Computed values

Task: estimate the GGA-PBEsol result for a (101) slab of L10 FePt (8.7 Å slab).
Answer: net magnetic moment μ 1.7 μ_B/atom

Task: estimate the GGA-PBEsol result for a (001)-oriented slab of Ni (~9 Å thick, outermost Ni replaced by Fe).
Answer: net magnetic moment μ 1.4 μ_B/atom

Q: What does vdW-DF-cx give for orthorhombic Zr2Ti2VN5 (Imm2, no. 44)?
A: The net magnetic moment μ is 0.0 μ_B/atom.

Q: What does PBE+U give for monoclinic CdMnCl4 (P2/m, no. 10)?
A: The net magnetic moment μ is 0.8 μ_B/atom.

Q: What does DFT-LDA give for rhombohedral NiFe (R-3m, no. 166)?
A: The net magnetic moment μ is 1.5 μ_B/atom.
Experimentally, Fe0.5Ni0.5 (alloy, Fm-3m) has a saturation moment per atom of 1.69 μB (experimental value quoted from Swartzendruber et al.).

Task: estimate the rev-vdW-DF2 result for the (001) surface of rutile VO2 (P42/mnm) (5.7 Å film).
Answer: net magnetic moment μ 0.3 μ_B/atom

Task: estimate the GGA-PBEsol result for a (11-20) slab of hexagonal Fe2SeTe (P-6m2, no. 187) (5.8 Å slab).
Answer: net magnetic moment μ 0.8 μ_B/atom

Q: What does GGA-PBE give for a (11-20) slab of trigonal Co2Pd (P-3m1, no. 164) (5.1 Å slab)?
A: The net magnetic moment μ is 1.3 μ_B/atom.

Task: estimate the GGA-PBE result for a freestanding sheet of monoclinic MnP2GeSe6 (C2, no. 5) (number of layers: 2).
Answer: net magnetic moment μ 0.5 μ_B/atom

Q: What does GGA-PBE give for tetragonal KFe2As2 (I4/mmm, no. 139)?
A: The net magnetic moment μ is 0.3 μ_B/atom.

Q: What does GGA-PBEsol give for Mn3VIn2B4 (Cm)?
A: The net magnetic moment μ is 0.2 μ_B/atom.

Task: estimate the GGA-PBE result for orthorhombic Ti2NbVO8 (C222, no. 21).
Answer: net magnetic moment μ 0.2 μ_B/atom

Task: estimate the GGA-PBE result for Fe3Co2Ni (Cmmm).
Answer: net magnetic moment μ 2.0 μ_B/atom

Task: estimate the DFT-LDA result for a (110)-oriented slab of ScVSi4 (thickness t ≈ 8 Å (ordered-cell indices), La substitution at the outermost Sc sites) (remark: doubtful: the cells may differ in a second way, such as a distortion that only some of them made, so their differences needn't come from the stated change).
Answer: net magnetic moment μ 0.0 μ_B/atom

Task: estimate the r²SCAN result for L12 Fe3Ni (Pm-3m, no. 221).
Answer: net magnetic moment μ 2.3 μ_B/atom

Task: estimate the GGA-PBE result for a (001) slab of α-Fe (12.5 Å slab).
Answer: net magnetic moment μ 2.4 μ_B/atom